Calculated properties

* Ni<sub>2</sub>Co<sub>3</sub>RuTa<sub>2</sub> (Cmmm, No. 65): DFT (PBEsol) average volume per atom 12 Å3/atom
* Cd4ZnSe5 (I-4): r2SCAN meta-GGA average volume per atom 28 Å3/atom
* Pd<sub>6</sub>TiY<sub>2</sub> (P6/mmm, No. 191): MACE-MPA-0 (machine-learned potential) average volume per atom 18 Å3/atom
* Na3AuTe2 (I4132), +1.2% uniaxial strain along [111]: MACE-MPA-0 (machine-learned potential) average volume per atom 31 Å3/atom
* ordered Ba<sub>0.5</sub>Ca<sub>1.5</sub>Rh<sub>3</sub>Cu (R3m, No. 160), ε_[0001] = -1.2%, uniaxial: r2SCAN meta-GGA average volume per atom 18 Å3/atom
* MoKCs<sub>2</sub>Cl<sub>6</sub> (Fm-3m, No. 225): HSE06 hybrid DFT average volume per atom 33 Å3/atom
* ordered Ba<sub>0.5</sub>Ca<sub>0.5</sub>TiO<sub>3</sub> (Amm2, No. 38), +1.5% isotropic strain within the (010) plane: DFT (PBEsol) average volume per atom 12 Å3/atom
* Ti<sub>3</sub>Ni<sub>2</sub>Pt<sub>3</sub>Co (Imm2, No. 44): r2SCAN meta-GGA average volume per atom 15 Å3/atom
* ordered RbO<sub>2</sub>I<sub>0.25</sub>Cl<sub>0.75</sub> (Imm2, No. 44), ε_[010] = -2%, uniaxial: DFT (PBEsol) average volume per atom 20 Å3/atom
* C12H8AuN5O3 (C2), -0.75% biaxial strain in the (001) plane: r2SCAN+D4+SOC average volume per atom 11 Å3/atom
* Ni<sub>3</sub>TiSiGe (P-6m2, No. 187), under an applied pressure of 4 GPa: PET-MAD-S 1.6 (machine-learned potential) average volume per atom 12 Å3/atom
* Fe13Ge3 (Pm-3m), -3% uniaxial strain along [111]: HSE06 hybrid DFT (remark: doubtful) average volume per atom 12 Å3/atom
* ordered SnS<sub>0.5</sub>Se<sub>1.5</sub> (Cm, No. 8), ordered Cm structure with 50% unlike-atom pairs: r2SCAN+D3(BJ)-ATM average volume per atom 32 Å3/atom
* Lu3InC (Pm-3m), +0.8% biaxial strain in the (110) plane: r2SCAN meta-GGA average volume per atom 22 Å3/atom
* CuPtSrGe<sub>2</sub> (I-4m2, No. 119): r2SCAN meta-GGA average volume per atom 19 Å3/atom
* NiTi<sub>4</sub>Hf<sub>2</sub>Sb (Pm, No. 6), -0.8% isotropic strain within the (100) plane: HSE12s average volume per atom 17 Å3/atom
* Bi<sub>2</sub>CdS<sub>4</sub> (C2/m, No. 12): r2SCAN meta-GGA average volume per atom 25 Å3/atom
* IrHf<sub>5</sub> (C2/m, No. 12): OFR2 average volume per atom 20 Å3/atom
* Sc2Nb2Fe2SiGe3 (Cm): DFT (PBEsol) average volume per atom 16 Å3/atom
* Y<sub>4</sub>Ba<sub>3</sub>O<sub>9</sub> (R3, No. 146): DFT (PBEsol) average volume per atom 17 Å3/atom
* Sn<sub>6</sub>AgCo (R-3, No. 148): BEEF-vdW average volume per atom 26 Å3/atom
* AgPt<sub>2</sub>S<sub>4</sub> (P2/m, No. 10): r2SCAN meta-GGA average volume per atom 19 Å3/atom
* ordered Ga<sub>2</sub>S<sub>0.5</sub>Te<sub>2.5</sub> (C2/m, No. 12): MACE-MPA-0 (machine-learned potential) average volume per atom 26 Å3/atom
* Cs<sub>2</sub>O (R-3m, No. 166): DFT (PBEsol) average volume per atom 34 Å3/atom
* Au<sub>2</sub>Ag<sub>5</sub> (I4/mmm, No. 139), -2% isotropic strain within the (100) plane: HSE06 hybrid DFT average volume per atom 17 Å3/atom
* PoCl2 (Fm-3m): PET-MAD-S 1.6 (machine-learned potential) average volume per atom 29 Å3/atom; vs measured: PoCl2 (Pmmm): volume 23.77 Å³/atom (diffraction)
* ZnBa<sub>3</sub>As<sub>2</sub>O (P4/mmm, No. 123), under an applied pressure of 1 GPa: DFT (PBEsol) average volume per atom 31 Å3/atom
* Sn<sub>2</sub>CoCu<sub>3</sub>Ag<sub>2</sub> (Pm, No. 6), under an applied pressure of 8 GPa: PET-OMat-S (machine-learned potential) average volume per atom 15 Å3/atom
* Cu<sub>3</sub>Mg<sub>2</sub>Ge (P6<sub>3</sub>/mmc, No. 194): r2SCAN meta-GGA average volume per atom 14 Å3/atom
* PbPt<sub>2</sub>Sc (Cmcm, No. 63): r2SCAN meta-GGA average volume per atom 20 Å3/atom
* Cd2Zn3Se3Te2 (R3m), at 1 GPa: HSE06 hybrid DFT average volume per atom 27 Å3/atom
* BiIn<sub>2</sub>Ni<sub>3</sub> (P6/mmm, No. 191), +1.5% isotropic strain within the (0001) plane: OFR2 average volume per atom 18 Å3/atom